- cubic IrCr3 (Pm-3n, no. 223): GAM volume per atom 12.3 A^3/atom; vs expt.: volume = 12.71 Å³/atom (diffraction)
- hexagonal SnHf4C3 (P63/mmc, no. 194): PET-OMAD-S (machine-learned potential) volume per atom 14.7 A^3/atom
- KAu2PSe4 (I222): DFT-r2SCAN volume per atom 28.5 A^3/atom
- orthorhombic Lu4AsTe3 (Cmmm, no. 65), 0.5 GPa: DFT-r2SCAN volume per atom 26.3 A^3/atom
- monoclinic Ti2ZrGeO8 (Cm, no. 8), 10 GPa: PET-OMat-S (machine-learned potential) volume per atom 11.6 A^3/atom
- AgCuPS4 (I-4), +1.5% biaxial strain in the (001) plane: DFT-r2SCAN volume per atom 21.7 A^3/atom
- triclinic Al2AgCuS3Te (P1, no. 1), 67% unlike-species pairs, P1 ordering: DFT-PBEsol volume per atom 21.3 A^3/atom
- orthorhombic Bi2Sn2Mg (Cmc21, no. 36): DFT-PBEsol volume per atom 28.0 A^3/atom
- tetragonal Cs2TeO2F4 (I4/mmm, no. 139): DFT-PBEsol volume per atom 20.6 A^3/atom
- monoclinic NiPd2ZrSi4 (Pm, no. 6), under biaxial strain of +1.5% in the (100) plane: MACE-MPA-0 (machine-learned potential) volume per atom 15.1 A^3/atom
- monoclinic IrSbP (P21/c, no. 14), under biaxial strain of +0.8% in the (001) plane: DFT-r2SCAN volume per atom 18.9 A^3/atom
- trigonal Cr2FeSrO8 (P-3m1, no. 164), [11-20] axis strained uniaxially by -2%: DFT-r2SCAN volume per atom 14.2 A^3/atom
- tetragonal ordered Cd0.25Hg0.75Te (I-42m, no. 121), under biaxial strain of -1% in the (100) plane: DFT-PBEsol volume per atom 34.2 A^3/atom
- monoclinic AlIn2PAs2 (Pm, no. 6): DFT-PBEsol volume per atom 25.4 A^3/atom
- Ta7Cu6 (R-3m): DFT-r2SCAN volume per atom 14.9 A^3/atom
- rhombohedral Ga2Zn3Se6 (R3, no. 146), under biaxial strain of -2% in the (10-10) plane: DFT-PBEsol volume per atom 22.8 A^3/atom